{"formula": "Zn2NBr", "sg": "Pna21", "case": "O substituting for N, 1 in 8", "xc": "r2SCAN", "calculated widest DOS gap near the Fermi level EF [eV]": 2.170, "calculated E_gap (HOMO-LUMO) [eV]": 0.000, "observed": "undoped Zn2NBr (Pna21): band gap 3.28 eV"}
{"formula": "S3SeSnTi", "case": "neutral titanium-site vacancy (VTi) in a sheet, 36-atom cell", "xc": "HSE06", "calculated widest DOS gap near the Fermi level EF [eV]": 0.815, "calculated E_gap (HOMO-LUMO) [eV]": 0.815}
{"formula": "orthorhombic In2Mg5Sr", "sg": "#71", "case": "neutral magnesium antisite on the indium site (MgIn), 24-atom cell, from the pure elements", "xc": "optB86b-vdW", "remark": "doubtful: it includes the strain energy of another functional's geometry", "ΔEf [eV]": 0.9}
{"formula": "SrIrCoO6", "sg": "P312", "xc": "r2SCAN", "lowest zone-center optical phonon frequency (negative if imaginary) [cm-1]": 113.1}
{"formula": "orthorhombic HfPtZn (100)", "sg": "#63", "case": "4.3 Å film", "xc": "r2SCAN", "work function [eV]": 4.5}
{"formula": "cubic Cl6Rb2Re (111)", "sg": "#225", "case": "17.2 Å film", "xc": "HSEsol", "remark": "not the ground state", "net magnetization [μ_B/atom]": 0.3}
{"formula": "triclinic Ni2Ti13 (010)", "sg": "#2", "case": "12.8 Å film", "xc": "HISS", "calculated E_gap [eV]": 0.0}
{"formula": "FePt3Ni4", "sg": "Immm", "xc": "SevenNet-0 (machine-learned potential)", "remark": "without LO-TO splitting", "highest-frequency Γ mode without LO–TO splitting [cm-1]": 223}